First-principles data

Crystal  Symmetry  System  Theory  Remark  Highest optical phonon frequency at Γ [cm-1]  experiment
LaYCu2Sb4  P4mm  -  DFT (LDA)  without LO-TO splitting  186  -
In2Ga3PSb4  R3m  -  PET-MAD-S 1.6 (machine-learned potential)  without LO-TO splitting  340  -
CaNi2Si2 (calcium nickel silicide)  I4/mmm  -  DFT (PBEsol)  without LO-TO splitting  361  -
2H-InAgO2  P6_3/mmc  ε_biax = -3% in the (0001) plane  DFT (PBE)  without LO-TO splitting  618  unstrained InAgO2 (3-layer polytype, R-3m): highest zone-centre phonon 614 cm⁻¹ (powder, Raman)
half-Heusler CoTiSb  -  ε_biax = -3% in the (111) plane  DFT (PBEsol)  without LO-TO splitting  288  unstrained CoTiSb (half-Heusler, F-43m): highest zone-centre phonon 264 cm⁻¹ (300 K, Raman spectroscopy)
Sn2GeSi5  Pmm2  -  PET-OMAD-S (machine-learned potential)  without LO-TO splitting  462  -
InGa2AlO6 (indium gallium aluminum oxide)  R3  -  MACE-MPA-0 (machine-learned potential)  without LO-TO splitting  650  -
Nb4CP3  P3m1  -  PET-MAD-S 1.6 (machine-learned potential)  without LO-TO splitting  582  -
alpha-MgH2  -  -  DFT (r2SCAN)  without LO-TO splitting  1518  -
LiSrGaP2 (lithium strontium gallium phosphide)  I-4m2  +2% [110] uniaxial strain, lateral dimensions fixed  SevenNet-l3i5 (machine-learned potential)  without LO-TO splitting  409  -
Mn-Zn compound MnZn  Pm-3m  -  CHGNet 0.3.0 (machine-learned potential)  without LO-TO splitting  188  -
Si3Ge2Sn  P3m1  ε_biax = +3.6% in the (0001) plane  PET-OMat-S (machine-learned potential)  without LO-TO splitting  390  -